When tetragonal FeGa$_{2}$Te$_{4}$ [P$\bar{4}$2m] (-3.6% strain along [001], no Poisson relaxation) is calculated with PBEsol (remark: not the ground state), the magnetic moment per atom is 0.5 Bohr magnetons per atom.
When trigonal MgPd$_{3}$Ag$_{2}$ [P$\bar{3}$m1] is calculated with GAM, the ΔH$_{f}$ is -0.3 eV/atom.
We ran LDA on cubic Sr$_{2}$Sn [Fm$\bar{3}$m] and found that its elastic tensor component C$_{44}$ is 14.65 GPa, its Poisson's ratio (Hill) is 0.258, its longitudinal wave velocity of the polycrystalline aggregate is 3.575 km/s, its polycrystalline transverse sound velocity is 2.041 km/s and its θ$_{D}$ from the mean sound velocity is 198.0 K.
We ran PBEsol on cubic CaPdAg$_{4}$ [F$\bar{4}$3m] (-1% isotropic strain within the (111) plane) and found that its mean density of states in a window of roughly ±0.2 eV centred on E$_{F}$ is 0.261 states/eV per atom, its E(ε) − E(0) is 1.920 meV atom⁻¹ and its average in-plane stress (σ$_{xx}$ + σ$_{yy}$)/2 (tensile > 0) is -1.708 GPa.
We ran PBEsol on orthorhombic BeCd$_{3}$SeTe$_{3}$ [Pmm2] and found that its mean atomic volume is 29 Å³ per atom.
When zinc metaborate [No. 15] is calculated with vdW-DF2, the mean atomic volume is 9 Å³ per atom.
We ran PBEsol on triclinic CsGeTeS$_{2}$ [P1] (remark: doubtful) and found that its m$_{h}$* (harmonic average over directions) is 0.403 m₀.
We ran r2SCAN on monoclinic InBiSb$_{2}$O$_{6}$ [Pc] (remark: doubtful) and found that its m$_{h}$* (harmonic average over directions) is 3.061 m₀.
We ran PBEsol on cubic CoIn$_{4}$ [Pm$\bar{3}$m] (remark: without LO-TO splitting) and found that its ω$_{max}$(Γ) is 289 cm-1.
We ran HSE06 on HfNbCAl [P63mc] (remark: doubtful: it includes the strain energy of another functional's geometry) and found that its ΔH$_{f}$ is -0.7 eV/atom.
We ran BEEF-vdW on tetragonal LaCo$_{2}$B$_{2}$ [I4/mmm] and found that its min. optical phonon freq. at Γ (imag. as negative) is 126.7 cm-1.
When La3AuN3 [P4/mmm, #123] is calculated with r2SCAN+SOC, the ΔH$_{f}$ is -1.3 eV/atom.
We ran rMS-RPBEl on tetragonal TiMg [P4/nmm] and found that its mean atomic volume is 20 Å³ per atom.
We ran HSE06 on monoclinic Zr$_{2}$FeGe [P2$_{1}$/m] (remark: doubtful: it relaxed to a cell whose proportions differ from the given one's by over 8%) and found that its ΔH$_{f}$ is -0.2 eV/atom.
When hexagonal Ta$_{2}$Al [P$\bar{6}$2m] is calculated with r2SCAN, the density ρ is 12.41 g/cc, the avg. NN distance r$_{NN}$ is 2.873 Å, the unit-cell edge length a is 5.078 Å, the c is 4.659 Å and the avg. NN distance at the Ta site (12 neighbors) is 2.909 Å. Measurements on Ta2Al (P42/mnm) find a density of 12.774 g/cm³ (X-ray).
We ran SevenNet-l3i5 (machine-learned potential) on tetragonal CaSc$_{2}$Pd$_{3}$ [P4/mmm] and found that its bulk modulus B is 83 GPa.
We ran N12 on L10 AuCu [P4/mmm] (-2.4% uniaxial strain along [001], other dimensions held) and found that its min. optical phonon freq. at Γ (imag. as negative) is 171.1 cm-1.
We ran TPSS on beta-Sn [I41/amd] (-1.2% uniaxial strain along [100]) and found that its calculated bandgap energy is 0.0 eV. Measurements on unstrained Sn (I41/amd) find a band gap of 0 eV (a metal, no gap).
We ran PBEsol on monoclinic SrAl$_{2}$O$_{4}$ [C2] and found that its min. optical phonon freq. at Γ (imag. as negative) is 65.59 cm-1, its ε$_{∞}$ (isotropic average) is 2.960 and its polarization-averaged long-wavelength refractive index is 1.720. Measurements on SrAl2O4 (P21) find a refractive index of 1.649 (at 589 nm, least principal value).
We ran r2SCAN on TiRu5 [Cmmm] and found that its mean density of states in a window of roughly ±0.2 eV centred on E$_{F}$ is 0.991 states/eV per atom.
We ran PBEsol on tetragonal Zr$_{3}$Sc$_{3}$Ru$_{2}$Pd$_{4}$ [I4/mmm] (+1.6% isotropic strain within the (110) plane) (remark: doubtful) and found that its E(ε) − E(0) is 6.550 meV atom⁻¹.
When monoclinic YNi$_{2}$B$_{2}$ [C2/c] is calculated with PBEsol, the ΔH$_{f}$ is -0.6 eV/atom.
When TiSi2C3 [P3m1] (+0.5% biaxial strain in the (10-10) plane) is calculated with PBEsol, the calculated bandgap energy is 1.2 eV.
When orthorhombic TiTaGaAl [Pmmm] is calculated with MACE-MPA-0 (machine-learned potential), the min. optical phonon freq. at Γ (imag. as negative) is 112.3 cm-1.
We ran r2SCAN on monoclinic Ba$_{2}$Fe$_{2}$Rh$_{2}$BiAs$_{3}$ [C2] and found that its avg. NN distance at the Bi site (4 neighbors) is 2.621 Å.
We ran vdW-DF3-opt2 on RbLiWO4 [I-4] and found that its mean atomic volume is 18 Å³ per atom.
When rhombohedral Ba$_{3}$P$_{2}$Se$_{8}$ [R$\bar{3}$m] is calculated with r2SCAN, the calculated bandgap energy is 0.9 eV.
When Fr2CaTe2 [Ibam] is calculated with HSE06, the calculated bandgap energy is 2.6 eV.
When tetragonal Ba$_{2}$SeH$_{2}$ [I4/mmm] is calculated with PET-OMAD-S (machine-learned potential), the isotropic shear modulus μ (Hill approximation) is 14.28 GPa, the Young's modulus E in the Hill approximation is 37.77 GPa, the elastic tensor component C$_{11}$ is 66.90 GPa, the elastic tensor component C$_{12}$ is 18.15 GPa, the elastic tensor component C$_{13}$ is 26.33 GPa and the elastic tensor component C$_{33}$ is 46.61 GPa.
We ran PET-OMat-S (machine-learned potential) on InGaAsSb [Pmn21] and found that its ΔH$_{f}$ is -0.2 eV/atom.
When monoclinic YNbO$_{4}$ [P2/c] is calculated with EV93, the m$_{h}$* (harmonic average over directions) is 1.904 m₀.
When rhombohedral In$_{3}$GaAlN$_{5}$ [R3m] (-3% isotropic strain within the (10$\bar{1}$0) plane) is calculated with B3LYP, the calculated bandgap energy is 1.7 eV.